Relaxed structures from a DFT study of interstitial Cr in BAs (F-43m)

They can include metastable forms and reference structures, such as a clean host or a free molecule. Learned potentials proposed many of the starting structures, and made any amorphous part.

A periodic cell (As27B27Cr, net moment 4 μB), relaxed in HSE06 with forces of up to 0.10 eV/Å left:
55
Lattice="-7.1767 0 7.1767 0 7.1767 7.1767 -7.1767 7.1767 0" pbc="T T T"
B -2.382 2.387 0.019
B -4.794 4.787 0.019
B -7.176 7.175 0.008
B -2.382 0.01 2.388
B -4.783 2.391 2.4
B -0.016 2.383 2.387
B -7.161 4.791 2.386
B -2.394 4.782 2.4
B -4.795 7.163 2.388
As -3.588 3.587 3.588
As -5.981 5.979 3.586
As -8.372 8.37 3.586
B -4.794 0.01 4.802
B -7.16 2.383 4.806
B -9.507 4.834 4.835
B -4.783 4.784 4.79
B -0.016 4.79 4.806
B -7.177 7.175 4.787
B -2.382 7.163 4.802
B -4.846 9.515 4.835
B -9.57 9.566 4.79
As -5.982 3.588 5.979
As -8.356 5.996 5.998
As -3.584 5.981 5.979
As -10.768 8.369 5.978
As -5.998 8.353 5.998
As -8.37 10.762 5.979
B -4.801 2.378 7.155
B -7.171 4.782 7.19
B -2.376 4.795 7.155
B -9.573 7.179 7.188
B -4.78 7.17 7.188
B -7.182 9.568 7.19
As -10.765 10.763 8.244
As -8.373 3.588 8.373
As -10.767 5.978 8.372
As -5.982 5.983 8.372
As -13.157 8.373 8.37
As -8.372 8.367 8.372
As -3.587 8.372 8.372
As -5.98 10.762 8.373
As -8.372 13.153 8.37
B -4.797 4.781 9.515
B -9.556 9.569 9.516
B -7.176 7.175 9.579
As -8.372 5.978 10.766
As -10.773 8.287 10.774
As -5.981 8.372 10.766
As -13.249 10.757 10.776
Cr -10.765 10.762 10.763
As -8.279 10.769 10.775
As -10.758 13.238 10.774
As -8.374 8.375 13.156
As -10.765 10.763 13.223
As -13.156 13.151 13.156

A periodic cell (As27B27Cr, charge +1, net moment 3 μB), relaxed in HSE06 with forces of up to 0.10 eV/Å left:
55
Lattice="-7.1767 0 7.1767 0 7.1767 7.1767 -7.1767 7.1767 0" pbc="T T T"
B -2.376 2.38 0.022
B -4.801 4.793 0.022
B -7.176 7.175 0.009
B -2.377 0.021 2.383
B -4.785 2.394 2.402
B -0.005 2.379 2.384
B -7.172 4.795 2.384
B -2.391 4.779 2.403
B -4.8 7.152 2.383
As -3.588 3.587 3.588
As -5.986 5.975 3.586
As -8.367 8.375 3.586
B -4.8 0.018 4.807
B -7.169 2.378 4.812
B -9.527 4.837 4.832
B -4.786 4.78 4.787
B -7.177 7.175 4.784
B -2.377 7.155 4.807
B -4.826 9.512 4.832
B -9.567 9.57 4.787
B -7.185 11.972 4.812
As -5.985 3.588 5.978
As -8.355 6.003 6.005
As -3.59 5.976 5.975
As -5.998 8.347 6.005
As -10.763 8.373 5.975
As -8.368 10.762 5.979
B -4.806 2.371 7.15
B -7.173 4.779 7.188
B -2.371 4.801 7.15
B -9.582 7.18 7.189
B -4.772 7.17 7.189
B -7.18 9.571 7.188
As -10.765 10.763 8.231
As -8.369 3.588 8.376
As -10.763 5.972 8.375
As -5.987 5.989 8.368
As -13.155 8.368 8.369
As -8.366 8.36 8.368
As -3.59 8.377 8.374
As -5.984 10.762 8.376
As -8.375 13.158 8.369
B -4.775 4.787 9.507
B -9.578 9.563 9.507
B -7.176 7.175 9.584
Cr -10.765 10.763 10.739
As -8.368 5.975 10.765
As -10.773 8.27 10.773
As -5.985 8.375 10.765
As -13.24 10.75 10.79
As -8.29 10.776 10.791
As -10.757 13.256 10.773
As -8.375 8.368 13.16
As -10.765 10.763 13.239
As -13.155 13.158 13.159

A periodic cell (As27B27Cr, charge +1, net moment 5 μB), relaxed in HSE06:
55
Lattice="-7.1767 0 7.1767 0 7.1767 7.1767 -7.1767 7.1767 0" pbc="T T T"
B -2.375 2.374 0.028
B -4.801 4.799 0.028
B -7.177 7.175 0.007
B -2.378 0.019 2.385
B -4.782 2.393 2.399
B -0.019 2.376 2.384
B -7.158 4.797 2.384
B -2.394 4.78 2.399
B -4.799 7.154 2.384
As -3.588 3.587 3.587
As -5.98 5.978 3.587
As -8.373 8.372 3.587
B -4.801 0.021 4.808
B -7.155 2.374 4.808
B -9.521 4.833 4.84
B -4.783 4.781 4.787
B -0.021 4.799 4.808
B -7.177 7.175 4.781
B -2.375 7.152 4.808
B -4.833 9.517 4.84
B -9.57 9.568 4.787
As -5.978 3.588 5.979
As -8.354 5.997 5.995
As -3.59 5.976 5.979
As -10.763 8.374 5.979
As -5.999 8.353 5.995
As -8.375 10.761 5.979
B -4.799 2.376 7.163
B -7.178 4.776 7.181
B -2.377 4.797 7.163
B -9.574 7.174 7.181
B -4.779 7.176 7.181
B -7.175 9.573 7.181
As -6 5.999 8.348
As -8.353 8.351 8.348
As -10.765 10.763 8.273
As -8.373 3.588 8.374
As -10.764 5.978 8.373
As -13.158 8.369 8.372
As -3.59 8.372 8.374
As -5.98 10.762 8.374
As -8.372 13.157 8.372
B -4.833 4.834 9.522
B -9.52 9.516 9.522
B -7.176 7.175 9.579
As -8.374 5.976 10.761
As -10.758 8.266 10.762
As -5.979 8.373 10.761
As -13.26 10.77 10.762
Cr -10.765 10.763 10.779
As -8.27 10.756 10.761
As -10.772 13.261 10.762
As -8.372 8.37 13.158
As -13.157 13.156 13.158
As -10.765 10.763 13.266

A periodic cell (As27B27Cr, charge +1, net moment 1 μB), relaxed in DD-RSH-CAM with forces of up to 0.11 eV/Å left:
55
Lattice="-7.1767 0 7.1767 0 7.1767 7.1767 -7.1767 7.1767 0" pbc="T T T"
B -2.381 2.38 0.009
B -4.796 4.793 0.009
B -4.781 2.394 2.399
B -7.163 4.805 2.382
B -2.396 4.779 2.399
B -9.545 7.188 2.383
B -4.808 7.161 2.383
B -7.19 9.544 2.382
As -3.588 3.587 3.589
As -5.986 5.984 3.589
As -8.367 8.366 3.589
B -4.798 0.012 4.8
B -7.165 2.378 4.801
B -9.503 4.847 4.82
B -4.785 4.783 4.787
B -0.012 4.796 4.801
B -7.176 7.175 4.799
B -2.378 7.162 4.8
B -4.85 9.503 4.819
B -9.569 9.567 4.787
As -5.985 3.589 5.975
As -8.348 6.003 6.028
As -3.59 5.982 5.975
As -6.005 8.347 6.028
As -10.763 8.368 5.975
As -8.368 10.761 5.975
B -4.809 2.367 7.149
B -2.368 4.806 7.149
B -7.166 4.772 7.2
B -9.581 7.186 7.199
B -4.772 7.164 7.199
B 0 7.175 7.174
B -7.187 9.578 7.2
As -10.765 10.763 8.224
As -8.374 3.583 8.374
As -10.768 5.978 8.374
As -5.978 5.978 8.384
As -13.161 8.367 8.363
As -8.375 8.372 8.384
As -3.586 8.372 8.374
As -5.979 10.766 8.374
As -8.369 13.159 8.363
B -4.772 4.765 9.537
B -9.581 9.584 9.537
B -7.177 7.175 9.586
Cr -10.765 10.763 10.714
As -8.374 5.976 10.761
As -10.801 8.28 10.788
As -5.979 8.374 10.761
As -13.247 10.729 10.786
As -8.283 10.797 10.786
As -10.729 13.246 10.788
As -8.375 8.373 13.15
As -13.155 13.154 13.149
As -10.765 10.763 13.209

A periodic cell (As27B27Cr, charge +4, net moment 2 μB), relaxed in DD-RSH-CAM with forces of up to 0.16 eV/Å left:
55
Lattice="-7.1767 0 7.1767 0 7.1767 7.1767 -7.1767 7.1767 0" pbc="T T T"
B -2.364 2.362 0.018
B -4.813 4.81 0.017
B -7.177 7.175 0.016
B -2.368 0.018 2.368
B -4.782 2.393 2.39
B -0.017 2.367 2.365
B -7.16 4.805 2.365
B -2.395 4.78 2.391
B -4.807 7.154 2.368
As -3.588 3.586 3.595
As -5.977 5.971 3.598
As -8.377 8.379 3.599
B -4.815 0.021 4.819
B -7.157 2.359 4.82
B -2.398 2.397 4.778
B -9.515 4.835 4.808
B -4.778 4.777 4.777
B -0.02 4.814 4.819
B -7.177 7.175 4.75
B -2.362 7.151 4.819
B -4.838 9.515 4.808
As -5.974 3.592 5.983
As -8.342 6.009 6.011
As -3.594 5.971 5.986
As -6.011 8.341 6.01
As -10.76 8.379 5.985
As -8.377 10.758 5.983
B -4.809 2.368 7.162
B -7.177 4.764 7.167
B -2.367 4.805 7.162
B -9.587 7.175 7.168
B -4.766 7.175 7.167
B -7.176 9.585 7.167
As -6.012 6.01 8.343
As -8.341 8.34 8.344
As -10.765 10.764 8.271
As -8.375 3.596 8.382
As -10.756 5.975 8.381
As -13.159 8.367 8.378
As -3.596 8.374 8.382
As -5.979 10.754 8.381
As -8.37 13.159 8.377
B -4.828 4.826 9.504
B -9.525 9.524 9.504
B -7.176 7.175 9.585
As -8.376 5.974 10.767
As -10.755 8.254 10.773
As -5.977 8.376 10.768
As -13.271 10.772 10.775
Cr -10.765 10.764 10.799
As -8.259 10.755 10.775
As -10.774 13.273 10.774
As -8.364 8.358 13.176
As -13.167 13.168 13.177
As -10.764 10.763 13.287

A periodic cell (As27B27Cr, charge -2, net moment 2 μB), relaxed in DD-RSH-CAM with forces of up to 0.11 eV/Å left:
55
Lattice="-7.1767 0 7.1767 0 7.1767 7.1767 -7.1767 7.1767 0" pbc="T T T"
B -2.384 2.384 0.018
B -4.793 4.789 0.018
B -7.177 7.175 0.003
B -4.783 2.392 2.398
B -7.168 4.795 2.392
B -2.394 4.78 2.398
B -9.553 7.188 2.39
B -4.801 7.162 2.39
B -7.185 9.555 2.392
As -3.589 3.586 3.591
As -5.986 5.981 3.582
As -8.367 8.368 3.582
B -7.169 2.387 4.799
B -9.537 4.823 4.845
B -4.787 4.785 4.79
B -11.965 7.185 4.803
B -7.176 7.175 4.786
B -2.388 7.165 4.802
B -4.813 9.529 4.845
B -9.565 9.565 4.79
B -7.185 11.962 4.798
As -5.983 3.582 5.979
As -8.365 5.987 5.988
As -3.584 5.98 5.979
As -10.768 8.37 5.979
As -5.987 8.364 5.988
As -8.37 10.768 5.979
B -4.796 2.379 7.166
B -7.174 4.778 7.19
B -2.381 4.793 7.166
B -9.572 7.179 7.19
B -4.78 7.171 7.19
B -7.179 9.572 7.189
As -10.766 10.762 8.263
As -8.37 3.579 8.371
As -10.773 5.98 8.373
As -5.975 5.973 8.379
As -13.16 8.37 8.364
As -8.378 8.376 8.379
As -3.58 8.37 8.372
As -5.983 10.771 8.371
As -8.37 13.157 8.364
B -4.793 4.803 9.545
B -9.564 9.543 9.544
B -7.176 7.175 9.578
As -10.776 8.277 10.749
As -8.372 5.98 10.768
As -5.981 8.37 10.769
As -13.243 10.753 10.751
Cr -10.763 10.765 10.752
As -8.287 10.774 10.754
As -10.753 13.25 10.751
As -8.377 8.375 13.153
As -10.765 10.763 13.243
As -13.154 13.15 13.153

A periodic cell (As27B27Cr, charge +3, net moment 3 μB), relaxed in DD-RSH-CAM with forces of up to 0.26 eV/Å left:
55
Lattice="-7.1767 0 7.1767 0 7.1767 7.1767 -7.1767 7.1767 0" pbc="T T T"
B -2.37 2.368 0.008
B -4.807 4.805 0.008
B -7.177 7.175 0.01
B -2.375 0.031 2.37
B -4.782 2.398 2.393
B -0.02 2.369 2.372
B -7.157 4.804 2.372
B -2.394 4.775 2.393
B -4.802 7.142 2.37
As -3.588 3.587 3.592
As -5.977 5.973 3.597
As -8.375 8.377 3.597
B -4.811 0.035 4.812
B -7.154 2.367 4.811
B -2.395 2.397 4.783
B -4.782 4.776 4.783
B -0.023 4.806 4.812
B -9.516 4.852 4.801
B -2.365 7.139 4.812
B -7.176 7.175 4.761
B -4.837 9.498 4.801
As -5.973 3.588 5.989
As -8.343 6.006 6.011
As -3.593 5.968 5.987
As -6.01 8.344 6.011
As -10.76 8.381 5.988
As -8.381 10.762 5.989
B -4.803 2.369 7.174
B -7.177 4.768 7.172
B -2.373 4.804 7.173
B -9.584 7.173 7.17
B -4.769 7.177 7.17
B -7.176 9.582 7.171
As -6.003 6.007 8.35
As -8.35 8.343 8.35
As -10.765 10.763 8.288
As -8.373 3.588 8.377
As -10.759 5.971 8.377
As -13.159 8.363 8.382
As -3.594 8.379 8.377
As -5.98 10.761 8.378
As -8.371 13.163 8.382
B -4.831 4.843 9.52
B -9.522 9.507 9.52
B -7.177 7.175 9.581
As -8.373 5.971 10.762
As -10.756 8.234 10.772
As -5.98 8.379 10.762
As -13.269 10.773 10.77
Cr -10.765 10.763 10.798
As -8.261 10.754 10.77
As -10.774 13.292 10.771
As -8.366 8.36 13.164
As -13.164 13.166 13.164
As -10.765 10.763 13.265

A periodic cell (As27B27Cr, charge +2, net moment 2 μB), relaxed in DD-RSH-CAM with forces of up to 0.20 eV/Å left:
55
Lattice="-7.1767 0 7.1767 0 7.1767 7.1767 -7.1767 7.1767 0" pbc="T T T"
B -2.372 2.371 0.024
B -4.802 4.8 0.022
B -7.176 7.174 0.014
B -2.374 0.012 2.38
B -4.782 2.393 2.403
B -0.014 2.372 2.379
B -7.161 4.801 2.378
B -2.394 4.779 2.403
B -4.802 7.159 2.378
As -3.588 3.586 3.587
As -5.98 5.978 3.589
As -8.373 8.372 3.589
B -4.807 0.013 4.815
B -7.164 2.368 4.814
B -2.394 2.393 4.785
B -9.514 4.836 4.827
B -4.782 4.78 4.785
B -0.013 4.804 4.814
B -7.176 7.176 4.777
B -2.369 7.16 4.813
B -4.839 9.517 4.825
As -5.983 3.591 5.973
As -8.344 6.01 6.012
As -3.593 5.979 5.973
As -6.012 8.343 6.012
As -10.761 8.371 5.974
As -8.371 10.759 5.974
B -4.811 2.366 7.149
B -2.367 4.807 7.149
B -7.174 4.769 7.186
B -9.584 7.179 7.187
B -4.769 7.173 7.185
B -7.181 9.582 7.189
As -10.764 10.762 8.229
As -8.373 3.591 8.376
As -10.759 5.975 8.375
As -5.997 5.997 8.357
As -13.157 8.37 8.369
As -8.357 8.352 8.362
As -3.593 8.372 8.377
As -5.978 10.759 8.375
As -8.372 13.156 8.369
B -4.792 4.785 9.506
B -9.562 9.565 9.51
B -7.175 7.174 9.59
Cr -10.765 10.764 10.738
As -8.373 5.976 10.76
As -10.781 8.272 10.788
As -5.979 8.373 10.761
As -13.252 10.752 10.783
As -8.276 10.779 10.786
As -10.755 13.252 10.787
As -8.368 8.366 13.165
As -10.761 10.761 13.245
As -13.161 13.158 13.166

A periodic cell (As27B27Cr, charge +2, net moment 4 μB), relaxed in DD-RSH-CAM with forces of up to 0.14 eV/Å left:
55
Lattice="-7.1767 0 7.1767 0 7.1767 7.1767 -7.1767 7.1767 0" pbc="T T T"
B -2.37 2.37 0.042
B -4.807 4.803 0.042
B -7.176 7.175 0.011
B -2.375 0.017 2.383
B -4.786 2.394 2.404
B -7.171 4.802 2.383
B -2.39 4.779 2.404
B -4.802 7.155 2.383
B -7.182 9.548 2.383
As -3.588 3.586 3.585
As -5.982 5.974 3.585
As -8.372 8.375 3.584
B -4.811 0.024 4.815
B -7.167 2.367 4.814
B -2.391 2.395 4.78
B -4.785 4.779 4.781
B -0.01 4.806 4.814
B -2.365 7.149 4.815
B -7.177 7.175 4.775
B -9.537 4.832 4.86
B -4.816 9.517 4.861
As -5.983 3.59 5.97
As -8.348 6.002 6.002
As -3.594 5.974 5.971
As -6.005 8.347 6.001
As -10.759 8.377 5.971
As -8.371 10.76 5.971
B -4.807 2.369 7.147
B -2.37 4.804 7.147
B -7.177 4.771 7.179
B -9.585 7.172 7.178
B -4.769 7.178 7.178
B -7.176 9.579 7.179
As -10.765 10.763 8.232
As -6.003 6.004 8.341
As -8.351 8.346 8.341
As -8.366 3.588 8.383
As -10.761 5.977 8.382
As -13.155 8.367 8.369
As -3.591 8.372 8.383
As -5.987 10.762 8.382
As -8.375 13.16 8.368
B -4.82 4.837 9.49
B -9.534 9.513 9.489
B -7.177 7.175 9.578
As -8.367 5.976 10.759
As -10.756 8.256 10.773
As -5.986 8.374 10.76
As -13.25 10.768 10.773
Cr -10.764 10.763 10.763
As -8.279 10.759 10.774
As -10.775 13.27 10.773
As -8.374 8.367 13.169
As -13.156 13.159 13.168
As -10.765 10.763 13.292

A periodic cell (As27B27Cr, net moment 2 μB), relaxed in DD-RSH-CAM with forces of up to 0.16 eV/Å left:
55
Lattice="-7.1767 0 7.1767 0 7.1767 7.1767 -7.1767 7.1767 0" pbc="T T T"
B -2.381 2.384 0.017
B -4.795 4.789 0.016
B -4.784 2.393 2.401
B -7.169 4.806 2.387
B -2.392 4.78 2.401
B -9.541 7.193 2.386
B -4.812 7.157 2.386
B -7.184 9.544 2.387
As -3.588 3.587 3.59
As -5.99 5.983 3.588
As -8.363 8.366 3.588
B -4.793 0.01 4.795
B -7.171 2.385 4.798
B -9.509 4.849 4.829
B -4.788 4.783 4.788
B -7.177 7.175 4.805
B -2.383 7.163 4.795
B -4.846 9.5 4.83
B -9.565 9.566 4.788
B -7.182 11.965 4.798
As -5.988 3.586 5.975
As -8.357 5.998 6.02
As -3.587 5.981 5.973
As -10.767 8.368 5.973
As -5.997 8.351 6.021
As -8.365 10.764 5.975
B -4.806 2.372 7.147
B -2.371 4.801 7.146
B -7.167 4.775 7.199
B -9.582 7.185 7.199
B -4.771 7.164 7.199
B 0 7.175 7.175
B -7.187 9.574 7.199
As -10.765 10.763 8.218
As -8.369 3.582 8.378
As -10.77 5.977 8.377
As -5.971 5.972 8.385
As -13.158 8.368 8.36
As -8.382 8.377 8.385
As -3.583 8.373 8.377
As -5.984 10.768 8.377
As -8.372 13.158 8.361
B -9.59 9.581 9.533
B -11.939 11.947 9.534
B -7.176 7.175 9.58
Cr -10.765 10.763 10.725
As -8.37 5.977 10.765
As -10.803 8.274 10.775
As -5.983 8.373 10.765
As -13.244 10.724 10.784
As -8.286 10.802 10.783
As -10.727 13.253 10.774
As -8.377 8.374 13.148
As -13.153 13.153 13.148
As -10.765 10.762 13.214

A periodic cell (As27B27Cr, charge +1, net moment 3 μB), relaxed in DD-RSH-CAM with forces of up to 0.12 eV/Å left:
55
Lattice="-7.1767 0 7.1767 0 7.1767 7.1767 -7.1767 7.1767 0" pbc="T T T"
B -2.374 2.38 0.027
B -4.802 4.794 0.027
B -7.176 7.175 0.012
B -2.377 0.02 2.383
B -4.786 2.394 2.404
B -7.173 4.793 2.385
B -2.39 4.779 2.404
B -4.8 7.152 2.383
B -7.18 9.556 2.385
As -3.588 3.587 3.588
As -5.986 5.974 3.585
As -8.367 8.375 3.585
B -4.803 0.02 4.81
B -7.168 2.377 4.814
B -9.527 4.839 4.837
B -4.786 4.779 4.787
B -7.177 7.175 4.783
B -2.373 7.153 4.81
B -4.826 9.511 4.837
B -9.567 9.57 4.787
B -7.185 11.973 4.814
As -5.986 3.588 5.977
As -8.353 6.004 6.005
As -3.59 5.976 5.974
As -6 8.346 6.005
As -10.763 8.374 5.974
As -8.367 10.761 5.977
B -4.809 2.37 7.147
B -2.368 4.803 7.147
B -7.173 4.778 7.188
B -9.583 7.178 7.188
B -4.77 7.171 7.188
B -7.18 9.572 7.188
As -10.765 10.763 8.217
As -8.368 3.589 8.378
As -10.762 5.973 8.376
As -5.988 5.992 8.363
As -13.155 8.368 8.37
As -8.365 8.358 8.364
As -3.591 8.377 8.376
As -5.985 10.761 8.378
As -8.375 13.158 8.37
B -4.777 4.79 9.497
B -9.576 9.56 9.498
B -7.176 7.175 9.584
Cr -10.765 10.763 10.733
As -8.367 5.975 10.764
As -10.77 8.264 10.777
As -5.986 8.375 10.764
As -13.242 10.754 10.791
As -8.288 10.772 10.791
As -10.76 13.262 10.777
As -8.374 8.368 13.161
As -10.765 10.763 13.246
As -13.156 13.158 13.161

A periodic cell (As27B27Cr, charge +1, net moment 5 μB), relaxed in DD-RSH-CAM:
55
Lattice="-7.1767 0 7.1767 0 7.1767 7.1767 -7.1767 7.1767 0" pbc="T T T"
B -2.374 2.373 0.03
B -4.802 4.8 0.03
B -7.177 7.175 0.008
B -2.377 0.02 2.384
B -4.782 2.393 2.399
B -0.02 2.376 2.384
B -7.156 4.797 2.384
B -2.394 4.78 2.399
B -4.799 7.153 2.384
As -3.588 3.587 3.587
As -5.98 5.977 3.587
As -8.373 8.372 3.587
B -4.803 0.022 4.809
B -7.153 2.373 4.809
B -9.521 4.833 4.84
B -4.783 4.781 4.787
B -0.023 4.801 4.809
B -7.177 7.175 4.782
B -2.374 7.151 4.809
B -4.832 9.517 4.84
B -9.57 9.569 4.787
As -5.978 3.589 5.978
As -8.353 5.998 5.995
As -3.59 5.976 5.979
As -10.763 8.374 5.979
As -6 8.352 5.995
As -8.375 10.761 5.978
B -4.8 2.376 7.162
B -7.178 4.776 7.181
B -2.377 4.798 7.162
B -9.575 7.173 7.18
B -4.778 7.176 7.181
B -7.175 9.574 7.181
As -6.002 6 8.347
As -8.351 8.349 8.347
As -10.765 10.763 8.269
As -8.373 3.588 8.374
As -10.763 5.978 8.374
As -13.158 8.37 8.372
As -3.59 8.372 8.374
As -5.98 10.762 8.374
As -8.372 13.157 8.373
B -4.835 4.835 9.521
B -9.518 9.514 9.521
B -7.176 7.175 9.579
As -8.374 5.976 10.76
As -10.757 8.261 10.761
As -5.979 8.373 10.76
As -13.265 10.771 10.761
Cr -10.765 10.763 10.776
As -8.265 10.755 10.761
As -10.773 13.265 10.761
As -8.372 8.37 13.158
As -13.158 13.156 13.158
As -10.765 10.763 13.272

A periodic cell (As27B27Cr, net moment 4 μB), relaxed in HSE06 with forces of up to 0.20 eV/Å left:
55
Lattice="-7.1767 0 7.1767 0 7.1767 7.1767 -7.1767 7.1767 0" pbc="T T T"
B -0.006 0.003 0.006
B -2.384 2.387 0.013
B -4.796 4.79 0.014
B -2.38 0.013 2.389
B -4.784 2.392 2.398
B -0.012 2.384 2.393
B -7.147 4.8 2.381
B -2.396 4.782 2.4
B -4.799 7.158 2.389
As -3.591 3.588 3.588
As -5.982 5.985 3.588
As -8.372 8.372 3.589
B -4.794 0.012 4.801
B -7.149 2.38 4.804
B -2.395 2.393 4.788
B -9.498 4.808 4.806
B -4.784 4.785 4.79
B -7.186 7.17 4.79
B -2.38 7.157 4.797
B -4.829 9.494 4.842
B -7.188 11.964 4.801
As -5.979 3.587 5.983
As -8.372 5.987 5.993
As -3.585 5.978 5.98
As -10.767 8.373 5.98
As -6.007 8.351 6.002
As -8.372 10.761 5.979
B -4.8 2.384 7.166
B -7.18 4.78 7.18
B -2.379 4.794 7.165
B -9.576 7.179 7.189
B -4.782 7.172 7.182
B -7.187 9.569 7.193
As -10.786 10.779 8.274
As -8.373 3.589 8.372
As -10.769 5.976 8.371
As -5.996 5.993 8.358
As -13.157 8.372 8.374
As -8.382 8.375 8.379
As -3.589 8.372 8.37
As -5.978 10.765 8.368
As -8.369 13.153 8.372
B -4.825 4.83 9.53
B -7.182 7.181 9.575
B -9.529 9.562 9.57
As -8.37 5.976 10.763
As -10.79 8.266 10.77
As -5.978 8.369 10.767
Cr -10.733 10.73 10.753
As -13.212 10.768 10.772
As -8.233 10.779 10.758
As -10.776 13.225 10.761
As -8.374 8.377 13.147
As -10.784 10.759 13.223
As -13.16 13.157 13.158

A periodic cell (As27B27Cr), relaxed in HSE06 with forces of up to 0.16 eV/Å left:
55
Lattice="-7.1767 0 7.1767 0 7.1767 7.1767 -7.1767 7.1767 0" pbc="T T T"
B -2.376 2.374 0.017
B -4.794 4.793 0.018
B -2.373 0.01 2.381
B -4.78 2.391 2.399
B -7.161 4.803 2.382
B -2.392 4.779 2.4
B -4.801 7.161 2.385
B -7.182 9.552 2.385
As -3.588 3.586 3.591
As -5.983 5.982 3.586
As -8.368 8.369 3.58
B -4.789 0.01 4.796
B -7.165 2.382 4.802
B -9.553 4.795 4.802
B -4.783 4.783 4.789
B -0.009 4.789 4.798
B -7.183 7.173 4.787
B -2.384 7.162 4.804
B -4.805 9.54 4.819
B -9.566 9.566 4.787
As -5.982 3.586 5.981
As -8.374 5.983 5.989
As -3.587 5.981 5.982
As -10.765 8.371 5.98
As -6.002 8.362 5.997
As -8.373 10.766 5.981
B -4.797 2.38 7.166
B -7.179 4.776 7.187
B -2.379 4.799 7.166
B -14.343 7.17 7.174
B -9.576 7.181 7.19
B -4.781 7.174 7.189
B -7.187 9.575 7.194
As -10.77 10.775 8.276
As -8.372 3.577 8.374
As -10.767 5.979 8.373
As -5.983 5.976 8.377
As -13.156 8.37 8.366
As -8.388 8.384 8.388
As -3.58 8.37 8.373
As -5.981 10.766 8.373
As -8.368 13.16 8.363
B -4.784 4.789 9.557
B -7.181 7.178 9.58
B -9.577 9.578 9.574
Cr -10.753 10.754 10.742
As -10.755 13.242 10.744
As -8.374 5.981 10.768
As -10.785 8.281 10.774
As -5.982 8.372 10.766
As -13.235 10.756 10.753
As -8.277 10.78 10.762
As -13.148 13.149 13.146
As -8.37 8.369 13.156
As -10.766 10.749 13.248

A periodic cell (As27B27Cr, charge -1, net moment 3 μB), relaxed in HSE06 with forces of up to 0.14 eV/Å left:
55
Lattice="-7.1767 0 7.1767 0 7.1767 7.1767 -7.1767 7.1767 0" pbc="T T T"
B -2.391 2.395 0.003
B -4.781 2.391 2.395
B -7.162 4.797 2.394
B -2.396 4.782 2.395
B -9.551 7.184 2.397
B -4.802 7.166 2.397
B -7.192 9.552 2.395
As -3.588 3.586 3.589
As -5.987 5.987 3.585
As -8.367 8.363 3.585
B -4.785 0.008 4.789
B -7.161 2.393 4.794
B -9.493 4.843 4.827
B -4.785 4.787 4.79
B -0.016 4.779 4.794
B -7.177 7.175 4.801
B -2.392 7.165 4.788
B -4.86 9.506 4.828
B -9.568 9.563 4.79
As -5.981 3.587 5.984
As -8.359 5.991 6.007
As -3.582 5.981 5.982
As -10.771 8.368 5.982
As -5.994 8.359 6.007
As -8.372 10.763 5.984
B -4.797 2.382 7.165
B -7.169 4.782 7.199
B -2.379 4.791 7.166
B -9.572 7.183 7.197
B -4.781 7.167 7.197
B -7.185 9.567 7.199
B -4.785 11.955 7.18
As -10.765 10.763 8.259
As -8.373 3.578 8.371
As -10.777 5.98 8.37
As -5.965 5.966 8.389
As -13.161 8.37 8.368
As -8.388 8.384 8.389
As -3.576 8.369 8.37
As -5.981 10.772 8.371
As -8.369 13.157 8.367
B -4.801 4.774 9.554
B -7.176 7.175 9.572
B -9.552 9.576 9.554
Cr -10.765 10.763 10.747
As -8.373 5.979 10.765
As -10.793 8.296 10.767
As -5.981 8.371 10.765
As -13.245 10.74 10.766
As -8.285 10.786 10.766
As -10.737 13.231 10.767
As -8.38 8.38 13.14
As -13.15 13.146 13.14
As -10.765 10.763 13.18
B -7.176 7.175 14.348

A periodic cell (As27B27Cr), relaxed in DD-RSH-CAM:
55
Lattice="-7.1767 0 7.1767 0 7.1767 7.1767 -7.1767 7.1767 0" pbc="T T T"
B -2.379 2.377 0.017
B -4.797 4.795 0.016
B -7.176 7.175 0
B -2.373 0.012 2.383
B -4.783 2.392 2.399
B -0.01 2.373 2.384
B -7.166 4.8 2.384
B -2.394 4.781 2.399
B -4.803 7.161 2.384
As -3.588 3.586 3.59
As -5.985 5.981 3.584
As -8.368 8.368 3.584
B -4.793 0.01 4.8
B -7.166 2.382 4.8
B -9.547 4.804 4.807
B -4.785 4.783 4.79
B -0.01 4.79 4.8
B -7.178 7.174 4.79
B -2.384 7.163 4.8
B -4.805 9.544 4.811
B -9.568 9.567 4.79
As -5.983 3.584 5.981
As -8.367 5.984 5.992
As -3.586 5.98 5.982
As -10.767 8.369 5.981
As -5.989 8.365 5.992
As -8.37 10.766 5.981
B -4.797 2.378 7.167
B -7.173 4.778 7.189
B -2.38 4.795 7.167
B -9.573 7.178 7.189
B -4.78 7.172 7.189
B -7.181 9.572 7.189
As -10.765 10.763 8.279
As -8.372 3.581 8.372
As -10.77 5.979 8.372
As -5.976 5.973 8.381
As -13.158 8.37 8.366
As -8.377 8.376 8.382
As -3.583 8.37 8.372
As -5.982 10.769 8.372
As -8.371 13.157 8.365
B -4.782 4.785 9.564
B -7.176 7.175 9.583
B -9.571 9.567 9.562
Cr -10.762 10.763 10.735
As -8.373 5.979 10.768
As -10.781 8.282 10.761
As -5.981 8.372 10.768
As -13.242 10.75 10.76
As -8.286 10.777 10.759
As -10.75 13.246 10.758
As -8.375 8.373 13.151
As -10.766 10.761 13.245
As -13.155 13.153 13.151
